DFT results

alpha-PbF2 [Pnma], (010) plane strained biaxially by +0.5% by GGA-PBEsol → E(ε) − E(0) 0.188 meV per atom, direction-averaged in-plane stress σip (positive for tension) 0.372 GPa
LaZn2 [P6/mmm], at 2 gigapascals by CHGNet 0.3.0 (machine-learned potential) (remark: doubtful: it relaxed to a cell whose proportions differ from the given one's by over 8%) → volume per atom 22.5 Å^3/atom; vs measured: LaZn2 (Imma) at ambient pressure: volume 23.00 Å³/atom (diffraction)
NaZnCO3F [P-6m2] by mBJ (remark: doubtful) → reciprocal of the direction-averaged inverse hole effective mass 3.797 m_0
Ta3NbCN3 [Cm], at 6 gigapascals by SCAN → electronic density of states near the Fermi level (within about 0.2 eV) 0.277 states/eV per atom
ScGaAl2N4 [Pm], +4.5% biaxial strain in (010), no Poisson relaxation by PET-MAD-S 1.6 (machine-learned potential) → E(ε) − E(0) 59.04 meV per atom, direction-averaged in-plane stress σip (positive for tension) 16.70 GPa
YSc6InN8 [Pmm2], +1.5% biaxial strain in the (001) plane by GGA-PBE → unit-cell parameter a 3.298 Å, lattice parameter b 4.677 Å, c-axis length 12.89 Å, mass density 4.891 g/cm3, average distance from each atom to its closest neighbor 2.272 Å, shortest Sc nearest-neighbour distance 2.231 Å
Al6P4AsSb [Cm] by PBE0 → calculated direct band gap 2.189 eV
ordered Ge1.5Si1.5N4 [Imm2], (001) plane strained biaxially by -0.75% by GGA-PBEsol → unit-cell parameter a 5.609 Å, lattice parameter b 5.632 Å, c-axis length 8.060 Å, mass density 5.402 g/cm3, average distance from each atom to its closest neighbor 1.856 Å, shortest Ge nearest-neighbour distance 1.857 Å
GaP [R-3m] by PBE+D4 → calculated direct band gap 1.188 eV; vs measured: GaP (zincblende, F-43m): smallest direct gap 2.78 eV (300 K, at zone centre)
ferroelectric NaNO2 by GW (G0W0 from PBE) → calculated band gap 6.54 eV; vs measured: optical gap 3.14 eV (293 K)
CuGaW2O8 [P2], [001]–[010] shear strain: +2.25% by GGA-PBEsol → average distance from each atom to its closest neighbor 1.888 Å, shortest Cu nearest-neighbour distance 2.030 Å, first-shell Cu bond distance (max.) 2.210 Å
ordered CoGe0.25Si0.75 [R3], ε_[0001] = +1%, uniaxial by GGA-PBEsol → lowest ω_opt(Γ) (< 0 if imaginary) 181.7 cm⁻¹